{"compound": "Sr₂Ga₂Bi", "space_group": "Cmmm", "system": "+2% isotropic strain within the (001) plane", "method": "r²SCAN+SOC", "density of states within about 0.2 eV of the Fermi energy [states/eV per atom]": 0.528, "energy difference ΔE with respect to the unstrained lattice [meV per atom]": 4.404, "average in-plane stress (tensile positive) [GPa]": 1.253}
{"compound": "CSi₄", "space_group": "Imm2", "method": "DFT (LDA)", "density of states within about 0.2 eV of the Fermi energy [states/eV per atom]": 0.056}
{"compound": "VMnNi₂", "space_group": "I4/mmm", "method": "PBEsol+SOC", "remark": "doubtful", "density of states within about 0.2 eV of the Fermi energy [states/eV per atom]": 0.774, "maximum local spin moment [μ_B]": 2.382, "maximum absolute site-resolved orbital moment m_orb [μ_B]": 0.017}
{"compound": "MgAgAs-type ErPdSb", "method": "DFT-PBEsol", "density of states within about 0.2 eV of the Fermi energy [states/eV per atom]": 2.798, "average band velocity magnitude at EF [10⁵ m/s]": 0.673, "electron spin polarization in an energy window around EF [%]": -91.50, "maximum local spin moment [μ_B]": 2.603}
{"compound": "Nb₆MoPd", "space_group": "Cmmm", "method": "rVV10", "density of states within about 0.2 eV of the Fermi energy [states/eV per atom]": 0.807}
{"compound": "V₃InN", "space_group": "Cmcm", "method": "r²SCAN+rVV10", "density of states within about 0.2 eV of the Fermi energy [states/eV per atom]": 0.765}
{"compound": "hexagonal Mn₃Sn", "space_group": "P6₃/mmc", "system": "under 2 GPa", "experiment": "Mn3Sn (hexagonal, AB-stacked breathing kagome, P63/mmc) at ambient pressure: ordered moment 3 μB (for Mn, neutron diffraction)", "method": "EV93", "density of states within about 0.2 eV of the Fermi energy [states/eV per atom]": 0.758, "electron spin polarization in an energy window around EF [%]": -20.06, "maximum local spin moment [μ_B]": 3.301}
{"compound": "Mo₃W₃Si₂", "space_group": "R32", "system": "+2% isotropic strain within the (0001) plane", "method": "DFT-r2SCAN", "density of states within about 0.2 eV of the Fermi energy [states/eV per atom]": 0.450, "energy difference ΔE with respect to the unstrained lattice [meV per atom]": 16.62, "average in-plane stress (tensile positive) [GPa]": 8.849}